Compound; Space group; System; experimental value; Theory; Remark; Volume per atom [Å³ per atom]
K3Ag3SbAs; R3m; at 4.5 GPa; -; r²SCAN; -; 25.7
carbon disulfide (CS2); Cmce; (001)-plane biaxial strain: -0.8%; -; HSE06+D3; -; 29.4
stannite copper zinc germanium selenide; -; (100)-plane biaxial strain: -1%; unstrained Cu2ZnGeSe4 (I-42m): volume = 21.73 Å³/atom (diffraction); HSE06; -; 21.9
HMgOF; Pmn21; -; HMgOF (Pnma): volume = 9.10 Å³/atom (diffraction); SevenNet-0 (machine-learned potential); -; 9.1
Ag2CdSiSeTe3; Aem2; 42% unlike-species pairs, Cm ordering; -; PET-OMAD-S (machine-learned potential); -; 29.2
HgZn3Se2Te2; Pmm2; -; -; Stillinger-Weber (force field); -; 26.7
Tl2MnF5; P4/mmm; -; -; PBEsol; -; 18.3
C3H12InN; R3m; -; -; HSE06+D3; -; 10.5
KIrTe2; R-3m; -; -; PBEsol; -; 27.4
lead hafnate (PbHfO3); P63/mmc; -; PbHfO3 (Pbam): volume = 14.12 Å³/atom (diffraction); PBEsol; -; 14.4
Y4TiSb5; I4/m; -; -; PBEsol; -; 27.0
InBAs2; P3m1; -; -; SOGGA11; -; 20.3
TiCo6Ge6; P6/mmm; -1.5% uniaxial deformation along [0001]; -; PET-OMat-S (machine-learned potential); -; 12.9
Ti4CuNi; P4/mmm; pressure: 8 GPa; -; EAM (force field); -; 14.6
germanium tetrafluoride (GeF4); C2/c; (010)-plane biaxial strain: +2%; unstrained GeF4 (I-43m): volume = 16.50 Å³/atom (diffraction); HSE06+D3; -; 16.1
FeGe2; I4/mcm; +1% uniaxial strain along [100]; -; r²SCAN; -; 14.5
CaBeNH; P3m1; -; -; PBEsol; -; 10.0
MgPb3S3Se; R3m; -; -; PET-MAD-S 1.6 (machine-learned potential); -; 25.0
TaAsP; P2/c; +0.8% uniaxial deformation along [010]; -; PET-MAD-S 1.6 (machine-learned potential); -; 17.1
MnCo2InN; P4/mmm; +0.8% uniaxial deformation along [001]; -; r²SCAN; doubtful; 11.9
CoIr3Ge2; P-6m2; pressure: 2 GPa; -; PET-OMAD-S (machine-learned potential); -; 13.4
WFe2Ni; P4/mmm; +0.8% biaxial strain in the (001) plane; -; PBEsol; -; 11.5
HfCo2NiSi5; P3m1; -0.8% uniaxial deformation along [0001]; -; PBEsol; -; 13.7
TiCo2NiAl2; Amm2; -; -; r²SCAN; -; 12.0